Calculations on Cu4Cs4Te3Se [Cm] with DD-r2SCANH yield a theoretical smallest direct gap of 3.351 eV. Calculations on ZnO [P63mc] with HSE06 yield a theoretical smallest direct gap of 2.405 eV. Experimentally, ZnO (wurtzite, P63mc) has a band gap of 3.2 eV. Calculations on germanium dioxide [P1] with DSH yield a theoretical smallest direct gap of 8.778 eV. In the lab, GeO2 (rutile, P42/mnm) shows a band gap of 4.68 eV (10 K, optical absorption). Calculations on NSe [C2/c] (at 1 GPa) with MS1 yield a theoretical smallest direct gap of 2.031 eV. Calculations on RbIF [I4/mmm] with LDA yield a theoretical smallest direct gap of 1.513 eV. Calculations on AlB3N4 [P-43m] (-3% strain applied along the [111] axis) with CAM-B3LYP yield a theoretical smallest direct gap of 8.155 eV. With evGW@r2SCAN, we obtain for Al3GaIn2As6 [C222] a theoretical smallest direct gap of 1.836 eV. Calculations on BNbO4 [F-43m] (+2% biaxial strain in the (001) plane) with HSEsol yield a theoretical smallest direct gap of 6.000 eV.